When Nb<sub>3</sub>C in #12 (spin polarisation off) is calculated with DFT-r2SCAN, the volume is 15.2 Å³/atom.
When CrTiO<sub>4</sub> in #9 is calculated with DFT-HSE06, the net spin moment is 0.33 Bohr magnetons per atom.
When C<sub>19</sub>N in #2 is calculated with r²SCAN+rVV10, the net spin moment is 0.00 Bohr magnetons per atom.
When GaMo3O6 in P-1 is calculated with DFT-r2SCAN, the ΔH<sub>f</sub> is -1.87 eV atom⁻¹.
When Sc<sub>2</sub>Sn<sub>3</sub>N<sub>4</sub> in #156 is calculated with r²SCAN+rVV10, the ΔH<sub>f</sub> is -0.95 eV atom⁻¹.
When GaGeO2 in C2/m (no spin) is calculated with r²SCAN+rVV10, the D<sub>calc</sub> is 4.74 g/cc and the cohesive energy is 4.68 eV atom⁻¹.
When Tl<sub>2</sub>TeO<sub>6</sub> in #19 is calculated with r²SCAN+rVV10, the volume is 13.4 Å³/atom.
We ran DFT-r2SCAN on MgCuAs in Pnma and found that its volume is 16.2 Å³/atom. In experiments on MgCuAs (P4/nmm), the volume is 16.31 Å³/atom (diffraction).
When SbBSeS<sub>3</sub> in #2 is calculated with r²SCAN+rVV10, the ΔH<sub>f</sub> is -0.31 eV atom⁻¹.
We ran DFT-r2SCAN on W<sub>3</sub>Ru<sub>3</sub>Cd in #8 and found that its D<sub>calc</sub> is 14.75 g/cc, its cohesive energy is 6.20 eV atom⁻¹ and its N(E<sub>F</sub>) is 0.633 per eV per atom.
When OsSbSe in #14 is calculated with DD-r²SCANH with spin-orbit coupling, the lowest direct band-to-band transition energy minus band gap in DD-r2SCANH is 0.21 eV.
When KF in #63 (spin polarisation off) is calculated with DFT-r2SCAN, the computed smallest valence-to-conduction band separation at the same k-point is 7.19 eV. As measured, KF (rocksalt, Fm-3m) has a band gap of 10.7 eV.
When Fe<sub>3</sub>O<sub>2</sub>F<sub>4</sub> in #136 is calculated with DFT-r2SCAN, the ΔH<sub>f</sub> is -2.19 eV atom⁻¹.
We ran DFT-r2SCAN on Cu2ZnO4 in I41/a and found that its ΔH<sub>f</sub> is -0.86 eV atom⁻¹.
We ran DFT-r2SCAN on Mn<sub>3</sub>As in #223 and found that its bulk modulus B is 63 GPa.
We ran DFT-HSE06 on SiAs<sub>9</sub> in #12 and found that its computed E<sub>gap</sub> is 2.03 eV.
When Ti5Ge4 in Pnma is calculated with DFT-r2SCAN, the D<sub>calc</sub> is 6.12 g/cc, the energy relative to the most stable decomposition products is -22 meV per atom, the cohesive energy is 5.06 eV atom⁻¹ and the N(E<sub>F</sub>) is 0.52 per eV per atom.
We ran DFT-r2SCAN on LaBeAs<sub>2</sub> in #129 and found that its D<sub>calc</sub> is 6.09 g/cc, its energy relative to the most stable decomposition products is 150 meV per atom, its cohesive energy is 4.25 eV atom⁻¹ and its N(E<sub>F</sub>) is 0.27 per eV per atom.
When MgZnNiPtS4 in P1 is calculated with r²SCAN+rVV10, the volume is 17.2 Å³/atom.
When Y2Cu2O5 in I41/amd is calculated with r²SCAN+U, the D<sub>calc</sub> is 5.27 g/cc and the energy relative to the most stable decomposition products is 274 meV per atom.
When Fe<sub>3</sub>SnO<sub>5</sub>F<sub>3</sub> in #6 is calculated with r²SCAN+U, the ΔH<sub>f</sub> is -2.05 eV atom⁻¹.
We ran DFT-r2SCAN on Ir<sub>2</sub>AsO<sub>5</sub> in #62 and found that its D<sub>calc</sub> is 9.74 g/cc, its energy relative to the most stable decomposition products is 124 meV per atom, its cohesive energy is 4.81 eV atom⁻¹ and its N(E<sub>F</sub>) is 0.18 per eV per atom.
When CuGe<sub>2</sub>O<sub>5</sub> in #11 is calculated with DFT-r2SCAN, the D<sub>calc</sub> is 6.19 g/cc, the energy relative to the most stable decomposition products is 24 meV per atom and the cohesive energy is 4.76 eV atom⁻¹.
When ScSi3N5 in Pna21 is calculated with DFT-r2SCAN, the D<sub>calc</sub> is 3.32 g/cc, the energy relative to the most stable decomposition products is 163 meV per atom and the cohesive energy is 5.98 eV atom⁻¹.
We ran DFT-r2SCAN on V<sub>2</sub>Pd<sub>5</sub>Cu in #123 and found that its volume is 14.2 Å³/atom.
When LiV<sub>2</sub>Co<sub>2</sub>Pd<sub>7</sub> in #123 is calculated with DFT-PBEsol, the bulk modulus B is 185 GPa.
We ran DFT-r2SCAN on Bi2Mg4O9 in P-3c1 and found that its shear modulus of elasticity is 77 GPa and its tensile modulus is 195 GPa.
When the CoZn (1 0 1) surface in #123 is calculated with DFT-r2SCAN, the vacuum work function is 4.77 eV.
When Sc<sub>2</sub>Mn<sub>3</sub>Ni in #166 is calculated with DFT-r2SCAN, the shear modulus of elasticity is 51 GPa and the tensile modulus is 126 GPa.
We ran DFT-r2SCAN on Fe<sub>2</sub>Ni<sub>3</sub>Si<sub>3</sub> in #63 and found that its shear modulus of elasticity is 79 GPa and its tensile modulus is 208 GPa.
We ran PET-MAD, harmonic, on a structure that the potential relaxed and DFT didn't on MoAu<sub>5</sub>P<sub>4</sub> in #2 and found that its lowest Γ-point optical phonon frequency from a machine-learned potential (negative if imaginary) is 12 cm^-1, its highest zone-centre mode wavenumber from an ML force field neglecting LO/TO splitting is 522 cm^-1, its lowest cell-doubling zone-boundary phonon frequency (MLIP, imaginary modes shown as negative) is 5 cm^-1, its imaginary soft-mode frequency from an ML potential (most negative value, 0 if none) is 0 cm^-1, its MLIP maximum phonon frequency is 522 cm^-1 and its MLIP-predicted mean phonon wavenumber is 192 cm^-1.
When Sn<sub>2</sub>OS<sub>3</sub> in #142 is calculated with r²SCAN+rVV10, the computed smallest valence-to-conduction band separation at the same k-point is 1.76 eV.